{"formula": "Ag2HgSnTe4", "sg": "I-4", "case": "(213) surface", "xc": "r2SCAN+rVV10", "specific surface energy [J/m^2]": 0.42}
{"formula": "tin sesquiselenide", "sg": "#62", "case": "temperature: 600, bands: hse06, carriers: electrons, doping: 19", "xc": "AMSET without the carriers' screening of phonons (r2SCAN's bands fitted to HSE06's, with spin-orbit coupling)", "Seebeck coefficient calculated with AMSET at 600 K and an electron concentration of 10¹⁹ cm⁻³ [uV/K]": -424, "AMSET power factor at 600 K and optimal electron doping [μW/(cm K²)]": 18.7, "n-type PF_max at 600 K (AMSET, best axis) [μW/(cm K²)]": 23.8, "n-type power factor anisotropy at 600 K (AMSET, best-axis peak over worst-axis value at the same doping)": 2.3, "maximum n-type thermoelectric figure of merit at 600 K for an assumed κ_L": 0.75}
{"formula": "Ba₄SrO₅", "sg": "#87", "xc": "HSE06 hybrid DFT", "calculated direct band gap [eV]": 3.47, "theoretical density [g cm⁻³]": 5.85, "decomposition energy ΔE_d (compound minus competing phases) [meV/atom]": 14}
{"formula": "AlMoReO₆", "sg": "#102", "xc": "r2SCAN meta-GGA", "G [GPa]": 138, "Young's modulus (Y) [GPa]": 354}
{"formula": "KSnSb", "sg": "#166", "case": "temperature: 300, bands: hse06, carriers: electrons, doping: 19", "xc": "AMSET without the carriers' screening of phonons (r2SCAN's bands fitted to HSE06's, with spin-orbit coupling)", "Seebeck coefficient calculated with AMSET at 300 K and an electron concentration of 10¹⁹ cm⁻³ [uV/K]": -273, "AMSET power factor at 300 K and optimal electron doping [μW/(cm K²)]": 30.6, "n-type PF_max at 300 K (AMSET, best axis) [μW/(cm K²)]": 37.1, "n-type power factor anisotropy at 300 K (AMSET, best-axis peak over worst-axis value at the same doping)": 2.1, "maximum n-type thermoelectric figure of merit at 300 K for an assumed κ_L": 0.60}
{"formula": "Nd3Bi2O2", "sg": "I4/mmm", "xc": "r2SCAN+rVV10", "range of the plasma energy ħω_p over all directions (highest minus lowest) [eV]": 4.20}
{"formula": "caesium hexatantalate", "sg": "#87", "xc": "r2SCAN meta-GGA", "theoretical density [g cm⁻³]": 5.87, "decomposition energy ΔE_d (compound minus competing phases) [meV/atom]": -27, "cohesive energy [eV per atom]": 6.02}
{"formula": "TiSi₃₉C₄₀", "sg": "#6", "case": "wavelength: 355, thickness: 2000, diameter: 80, bias: 5, gap: HSE06, bands: semilocal", "xc": "AMSET (on r2SCAN's bands)", "electron mobility (μ_e) in the PD [cm²/Vs]": 1304.1, "μ_h (photodiode) [cm²/Vs]": 237.0}
{"formula": "D019 WIr3", "sg": "P63/mmc", "case": "spin-orbit: if heavy", "xc": "Ziman's formula (on r2SCAN's electron-phonon coupling, with PBEsol's spin-orbit correction)", "relative increase in electron-phonon resistivity with temperature at 300 K in r²SCAN (spin-orbit correction included, if any) [% per K]": 0.363}
{"formula": "TlCuSe₄", "sg": "#19", "case": "temperature: 300", "xc": "r2SCAN+rVV10", "phonon thermal conductivity along the c axis at 300 K from r2SCAN Boltzmann transport calculations [W m-1 K-1]": 0.28}
{"formula": "HfTa₄C₃", "sg": "#166", "xc": "r2SCAN meta-GGA", "calculated E_gap [eV]": 0.00}
{"formula": "CaCo2O4", "sg": "Pmmn", "case": "temperature: 300", "xc": "Boltzmann equation in r2SCAN+U", "directionally averaged κ_L at 300 K (BTE, r2SCAN+U) [W m-1 K-1]": 29.90, "smallest principal value of the r2SCAN+U lattice thermal conductivity tensor at 300 K [W m-1 K-1]": 13.47, "κ_lat anisotropy (most conductive over least conductive direction) at T = 300 K calculated with r2SCAN+U": 2.9, "average frequency-normalised phonon broadening at 300 K at the r2SCAN+U level [%]": 0.5, "proportion of κ_lat due to intermode phonon tunnelling at 300 K (Boltzmann transport, r²SCAN+U) [%]": 1.41}
{"formula": "bixbyite gallium sesquioxide", "xc": "HSEsol", "calculated direct band gap [eV]": 4.58, "theoretical density [g cm⁻³]": 6.42, "decomposition energy ΔE_d (compound minus competing phases) [meV/atom]": 29, "measured": "Ga2O3 (α, R-3c): density 6.44 g/cm³ (X-ray density); Ga2O3 (β, C2/m): smallest direct gap 4.9 eV (ARPES)"}
{"formula": "Y₁₅Bi₄Mg₅AsSe₁₅", "sg": "#123", "case": "wavelength: 555, thickness: 200", "xc": "r2SCAN+rVV10, for the best-conducting or the mean polarisation", "remark": "above a zero of ε1 at 1.86 eV that is too damped to count", "energy of the lowest-lying plasmon mode for the most conducting or the mean polarization [eV]": 15.87}
{"formula": "ScIr2In", "sg": "Fm-3m", "case": "(331) surface", "xc": "r2SCAN meta-GGA", "E_vac − E_F [eV]": 3.94}
{"formula": "ZrSnTe₃", "sg": "#70", "xc": "r2SCAN meta-GGA", "magnetic moment per atom [μB/atom]": 0.00}
{"formula": "LaZn2", "sg": "Imma", "xc": "r2SCAN meta-GGA", "E_form [eV per atom]": -0.40, "measured": "formation enthalpy -101.1 kJ/mol (powder, 298 K, solution calorimetry in liquid tin)"}
{"formula": "WMoSi₄", "sg": "#123", "xc": "r2SCAN meta-GGA", "cell volume per atom [Å^3/atom]": 13.4}
{"formula": "La₃Ni₃Si₇(1 0 2) surface", "sg": "#38", "case": "non-spin-polarized", "xc": "r2SCAN meta-GGA", "specific surface energy [J/m^2]": 1.37}
{"formula": "Nb₃O₇F(1 0 0) surface", "sg": "#59", "xc": "r2SCAN meta-GGA", "ionisation energy [eV]": 7.56}
{"formula": "GaRh₃O₆", "sg": "#7", "case": "temperature: 900, bands: hse06, carriers: electrons, doping: 19", "xc": "perturbation theory (r2SCAN)", "high-frequency dielectric constant ε_∞ used in the AMSET calculation": 10.5}
{"formula": "Cs4KBaNi6O12", "sg": "P-1", "xc": "r2SCAN+U", "cell volume per atom [Å^3/atom]": 17.3}
{"formula": "gallium(III) arsenate", "sg": "#14", "xc": "r2SCAN meta-GGA", "E_form [eV per atom]": -1.63, "measured": "GaAsO4 (P3121): formation enthalpy -240.6 kcal/mol (298 K)"}
{"formula": "La₃TiN₄F", "sg": "#140", "xc": "r2SCAN meta-GGA", "bulk modulus [GPa]": 136}
{"formula": "Cs₄Al₂O₄(O₂)", "sg": "#10", "xc": "r2SCAN meta-GGA", "cell volume per atom [Å^3/atom]": 21.3}
{"formula": "Ag2HgGeS4", "sg": "I-42m", "case": "temperature: 900, bands: hse06, carriers: holes, doping: 19", "xc": "r2SCAN's bands fitted to HSE06's (with spin-orbit coupling)", "HSE06+SOC band gap of the bands used [eV]": 1.21}
{"formula": "Tb₂Fe₁₂As₇", "sg": "#174", "xc": "r2SCAN meta-GGA", "cell volume per atom [Å^3/atom]": 14.9}
{"formula": "Na₆AgF₁₂", "sg": "#2", "xc": "r2SCAN, harmonic", "harmonic vibrational heat capacity per unit volume at 298 K calculated with r2SCAN [MJ/(m³·K)]": 2.72}
{"formula": "CuSbTe2", "sg": "Pnma", "xc": "HSE06 hybrid DFT", "calculated E_gap [eV]": 0.77}
{"formula": "Li₂Ba₃Te₂F₄", "sg": "#139", "xc": "HSEsol", "E_form [eV per atom]": -2.94}
{"formula": "GePH", "sg": "R3m", "xc": "HSE06+D3", "E_form [eV per atom]": 0.09}
{"formula": "SrCaIn4Sb2As2", "sg": "P-3m1", "xc": "HSE06+D3", "calculated E_gap [eV]": 0.24}